First-principles data

According to GGA-PBE, Zn₃CaO₄ [Amm2] has an average volume per atom of 14.2 Å^3/atom. At the PBE+D3(BJ) level, ZnHgAsI [P3m1] shows an average volume per atom of 29.3 Å^3/atom. At the r2SCAN meta-GGA level, NbTaN [Cm] (+1.6% uniaxial strain along [100]) shows an average volume per atom of 13.5 Å^3/atom. In the lab, unstrained FeNi3 (Pm-3m) shows a volume of 11.14 Å³/atom (diffraction). According to PET-OMat-S (machine-learned potential), FeNi₃ [R3̄m] (-2.4% uniaxial strain along [0001]) has an average volume per atom of 10.8 Å^3/atom. When Zn2La (Imma) is measured, the volume is 23.00 Å³/atom (diffraction). At the PBE+D3 level, Zn₂La [P6/mmm] shows an average volume per atom of 22.1 Å^3/atom. At the r2SCAN meta-GGA level, NiCo₄Si₁₀ [C2/m] shows an average volume per atom of 12.6 Å^3/atom. Experiment gives WO2 (P21/c) a volume of 11.09 Å³/atom (diffraction). According to GGA-PBE, rutile tungsten dioxide [P4₂/mnm] has an average volume per atom of 11.3 Å^3/atom. According to PET-OMAD-S (machine-learned potential), ordered Sc₀.₅Ga₀.₅N [P4/mmm] (-0.8% uniaxial strain along [100]) has an average volume per atom of 10.4 Å^3/atom. At the GGA-PBEsol level, Ni₃PtGe₄ [Pm] shows an average volume per atom of 13.9 Å^3/atom. At the Stillinger-Weber (force field) level, Cd3ZnS4 [P3m1] shows an average volume per atom of 23.4 Å^3/atom. At the DFT-LDA level, ordered In₀.₄Ga₀.₆As [R3m] shows an average volume per atom of 24.4 Å^3/atom. According to GGA-PBEsol, Al₂YScO₆ [R32] (at 6 GPa) has an average volume per atom of 9.5 Å^3/atom. At the GGA-PBE level, BaSbCl [Cc] shows an average volume per atom of 38.1 Å^3/atom. According to PET-OMat-S (machine-learned potential), BiInAg₄ [R3] has an average volume per atom of 21.5 Å^3/atom. According to DFT-LDA, TiSi₅N₈ [I4̄] (at 3 GPa) has an average volume per atom of 9.8 Å^3/atom. At the PET-MAD-S 1.6 (machine-learned potential) level, Te₃MoO₁₂ [P4/m] shows an average volume per atom of 13.0 Å^3/atom. According to BLYP, YLi₂Te₂F [Cmmm] has an average volume per atom of 28.4 Å^3/atom. At the MACE-MPA-0 (machine-learned potential) level, AlGa₆Sb₇ [Imm2] (+1% biaxial strain in the (001) plane) shows an average volume per atom of 30.1 Å^3/atom. According to PET-OMAD-S+D3(BJ) (machine-learned potential), Zr3Si3N8 [C2] (at 4 GPa) has an average volume per atom of 11.3 Å^3/atom. According to GGA-PBEsol, ordered Zr₀.₂₅Ti₀.₇₅O₂ [P4̄m2] has an average volume per atom of 12.0 Å^3/atom. When unstrained NiFe (P4/mmm) is measured, the volume is 11.49 Å³/atom (diffraction). According to GGA-PBEsol, NiFe [Fmmm] (-1% uniaxial strain along [100]) has an average volume per atom of 10.8 Å^3/atom. At the PBE+D3(BJ) level, Al8Te2Se5S [Pm] shows an average volume per atom of 25.8 Å^3/atom. At the GGA-PBEsol level, Ni₂Pt₃Co₂Pd [P4mm] shows an average volume per atom of 12.9 Å^3/atom. At the GGA-PBEsol level, CoMoSi4 [Cmmm] shows an average volume per atom of 12.7 Å^3/atom.